HgCdS2 [Cm] by PET-OMat-S+D3(BJ) (machine-learned potential) → volume 26 A^3/atom
Al2Ag2Mg [#12], under 3 GPa by EAM (force field) (remark: doubtful: it relaxed to a cell whose proportions differ from the given one's by over 8%) → volume 18 A^3/atom
Sr2CaBN3 [P4/mmm] by PBEsol → volume 16 A^3/atom
Al6PAs5 [P-4m2], at 3 GPa by r2SCAN → volume 22 A^3/atom
Ga2BAs3 [#156] by PBEsol → volume 20 A^3/atom
PbSn3Se4 [Cmmm] by PBEsol → volume 27 A^3/atom
SbP3S2Se4 [#8] by MACE-MPA-0+D3(BJ) (machine-learned potential) → volume 24 A^3/atom
HfTi2Li3 [P4/mmm] by PET-OMat-S (machine-learned potential) → volume 17 A^3/atom
MnSi2 [I4/mcm] by r2SCAN → volume 12 A^3/atom
Zn2Mg2La [#12] by LDA → volume 22 A^3/atom
OsSrCs2O6 [#225] by PET-OMat-S (machine-learned potential) → volume 17 A^3/atom
Ga2Cu4Pt5Ni [#12], under 12 GPa by r²SCAN+SOC → volume 13 A^3/atom
TlInSeCl6 [I-4] by MACE-MPA-0 (machine-learned potential) → volume 30 A^3/atom
Cu2CaGeSi [#107] by r²SCAN+D3(BJ)-ATM → volume 16 A^3/atom
Bi2SrO4 [#12] by r²SCAN+D3(BJ) → volume 18 A^3/atom
AlK2F5 [#123] by PET-MAD-S 1.6 (machine-learned potential) → volume 16 A^3/atom; vs experiment: volume = 16.45 Å³/atom (diffraction)
InGa3SbAs3 [Pm] by PET-OMat-S (machine-learned potential) → volume 27 A^3/atom
Pb2Ge3C [#44] by MS-PBEl → volume 24 A^3/atom
Ta2MgO6 [#44] by MACE-MPA-0 (machine-learned potential) → volume 12 A^3/atom; vs experiment: Ta2MgO6 (P42/mnm): volume = 11.38 Å³/atom (diffraction)
Zn2MgCdTe4 [#82] by r²SCAN+D3(BJ) → volume 31 A^3/atom
HfCu3S4 [P-43m] by r2SCAN → volume 21 A^3/atom
RuNb5 [#123] by AM05 → volume 17 A^3/atom
ZnNiRuHf [#47] by r2SCAN → volume 14 A^3/atom
SnNiFe2 [#216] by r2SCAN → volume 13 A^3/atom